Calculated properties

* O7PSSb in P1, no. 1: r2SCAN density 3.04 g/cm³, cohesive energy 4.56 eV/atom
* Cu2Pd in I4/mmm, no. 139: PBEsol density 10.40 g/cm³, states at Fermi level 0.29 per eV per atom
* Rb2Pd2PbSn in Pm: PBEsol magnetic moment 0.00 μB per atom
* AsGaNiPd4 in P4/mmm, no. 123: r2SCAN formation energy -0.42 eV per atom
* BaCl4Pb in I4_1/amd, no. 141: HSE06 theoretical least direct gap 5.29 eV
* AlHYbZn in P4/nmm, no. 129: r2SCAN density 7.24 g/cm³, energy above competing phases 50 meV/atom, cohesive energy 2.82 eV/atom, states at Fermi level 0.55 per eV per atom
* Ba2FGa2H9 in R3, no. 146: PBE volume 13.7 Å³ per atom
* I2O2SbY in Cm, no. 8: r²SCAN with spin-orbit coupling share of the conduction edge's spins on one axis in r2SCAN 58 %, spin splitting at the conduction edge in r2SCAN 23 meV, spin splitting at the valence edge in r2SCAN 177 meV, linear coefficient of the conduction edge's spin splitting in r2SCAN 0.48 eV Å, valley splitting of the valence edge in r2SCAN 177 meV
* AgIP8 in P2_1/m, no. 11: r2SCAN magnetic moment 0.00 μB per atom
* Al2BrCsS3 in C2, no. 5: r²SCAN+rVV10 density 2.75 g/cm³, energy above competing phases 84 meV/atom, cohesive energy 4.12 eV/atom
* B2F7Rb in P-1, no. 2: r²SCAN+rVV10 magnetic moment 0.00 μB per atom
* LaPdSi in P-6m2: PBEsol formation energy -0.92 eV per atom
* Li3IBr2 in P-3m1: r2SCAN formation energy -1.59 eV per atom
* CN2Pb in C2/m, no. 12: r²SCAN+rVV10, averaged at 300 K mean hole mass 0.91 mₑ
* F6MgRa2 in Fm-3m, no. 225: r2SCAN volume 15.9 Å³ per atom
* InKTe4Zn2 in Ama2, no. 40: r2SCAN formation energy -0.68 eV per atom
* Ba2ClH2I in P4mm, no. 99: HSE06 theoretical band gap 4.24 eV
* Y4Se3S3 in R32: PBEsol, quasi-harmonic to first order mean linear thermal expansion at 300 K by PBEsol 6.1 10⁻⁶/K, mean linear thermal expansion from 300 to 1000 K by PBEsol 6.6 10⁻⁶/K, mean Grüneisen parameter at 300 K by PBEsol 0.85
* GaLa3O6 in Cmc2_1, no. 36: HSE06 theoretical band gap 5.51 eV
* Pb4PdRh in I422, no. 97: r2SCAN phonon-limited resistivity at 300 K along the best direction in r2SCAN 40.32 μΩ cm
* CsRb2Au3As2 in R-3m: r2SCAN electronic permittivity 7.27
* As2Hf2Ru3 in R3m, no. 160: r²SCAN+rVV10 formation energy -0.64 eV per atom
* Ge2Lu2O7 in P4_12_12, no. 92, compare: structure: LDA volume in LDA 12.14 Å³ per atom, formation energy in LDA -2.905 eV per atom; vs measured: volume = 12.57 Å³/atom (diffraction)
* K2P2Sn in Ibam, no. 72: optB88-vdW volume 31.3 Å³ per atom